C2H5LiS (P21/c): calculated and measured properties

Volume. Calculations give 10.63 Å³/atom with r2SCAN+rVV10. In the lab it is 11.26 Å³/atom (diffraction).